Simulation summary

Mo1 O8 V2 in Cmm2 by WC (remark: doubtful: it includes the strain energy of another functional's geometry) → E_form -2.16 eV atom⁻¹
V5W2Cr in I4/mmm, at 12 GPa by r2SCAN+rVV10 → calculated bandgap energy 0.00 eV
Ba1 F6 Zr1 in Fm-3m, -2.25% biaxial strain in the (110) plane, other dimensions held by PBEsol → calculated bandgap energy 7.18 eV
MnB in Cmcm by HISS → magnetic moment per atom 1.35 μB per atom [lab value: saturation moment per atom 0.77 μB (10 K, vibrating-sample magnetometry)]
As1 K1 Li1 Tl1 in R3m, on the lattice of KLiTlSb by MVS → calculated smallest direct gap 1.364 eV
Be1 S5 Zn4 in R3m by mBEEF (remark: doubtful: it includes the strain energy of another functional's geometry) → E_form -0.92 eV atom⁻¹
Sn1 Ti3 in Pm-3m, +1.6% biaxial strain in the (001) plane by HSE06 → average v_F 2.305 10⁵ m/s, strain energy 3.040 meV per atom, mean biaxial stress (tension positive) 1.737 GPa
Cd7 Cu1 in Fmmm, on the lattice of Ag7Cu by PET-OMat-S (machine-learned potential) → G_VRH 18.01 GPa, Young's modulus E in the Hill approximation 51.80 GPa, Voigt-Reuss-Hill Poisson ratio ν_VRH 0.438, aggregate compressional wave velocity V_P 3.988 km/s, aggregate shear-wave velocity V_S 1.322 km/s, elastic-constant Debye temperature T_D 173.7 K
ordered Ga0.25Al0.75N in R3m by PBEsol → average volume per atom 10.7 Å³ per atom
Ag1 Bi1 Cu1 K4 Sb1 in Cm, +1.5% uniaxial strain along [001], other dimensions held by GW (G₀W₀@r2SCAN) → calculated smallest direct gap 1.932 eV
Li1 Mn1 Pd2 in Fm-3m by PBEsol → density of states within about 0.2 eV of the Fermi energy 0.295 states/eV per atom, average v_F 6.351 10⁵ m/s, spin polarization near the Fermi level -3.49 %, highest spin magnetic moment among all atomic sites 3.718 μ_B
Ca2 O3 Pb1 in P-3m1 by LDA+U → conduction-band effective mass 1.08 mₑ
C10H24N2NiO6 in C2 by vdW-DF-cx → highest spin magnetic moment among all atomic sites 1.572 μ_B
Ge1 P4 Pb2 Si1 in I-4 by HSE12s → calculated smallest direct gap 0.684 eV
Al4 Co2 Mn1 in R-3m by revTPSS → density of states within about 0.2 eV of the Fermi energy 0.407 states/eV per atom, spin polarization near the Fermi level -17.60 %, highest spin magnetic moment among all atomic sites 2.789 μ_B
Mn1 U2 in P6/mmm by PBEsol → E_form -0.03 eV atom⁻¹
Cr1 Mo2 N5 W2 in P3m1, -1.5% uniaxial strain along [0001] by LDA → density of states within about 0.2 eV of the Fermi energy 0.633 states/eV per atom
C2 Ni1 Pd5 in C2 by PBEsol → average volume per atom 12.3 Å³ per atom
skippenite (Bi2Se2Te) in R-3m by r2SCAN+D3(BJ) → calculated bandgap energy 1.00 eV [lab value: Bi2Se2Te (alloy, R-3m): band gap 0.25 eV (ARPES at 10-80 K)]
N3 Ti1 V1 Zr1 in P3m1, -3% biaxial strain in the (11-20) plane by SCAN+rVV10 → calculated bandgap energy 0.00 eV
Ge4 Pb1 Sn1 in P3m1 by PET-OMAD-S (machine-learned potential) → E_form 0.14 eV atom⁻¹
Cd3 Mg1 Se5 Te1 Zn2 in Cm by HSE06 → shortest Cd–neighbor distance in the first coordination shell 2.638 Å, maximum distance from Cd to its first-shell neighbors 2.818 Å
Ba1 O3 Sn1 in R-3 by PBEsol → incompressibility 101 GPa [lab value: Ba1 O3 Sn1 (cubic, Pm-3m): bulk modulus 146 GPa (ceramic)]
Ca2HfSc3Ir4 in C222 by r2SCAN → density of states within about 0.2 eV of the Fermi energy 0.418 states/eV per atom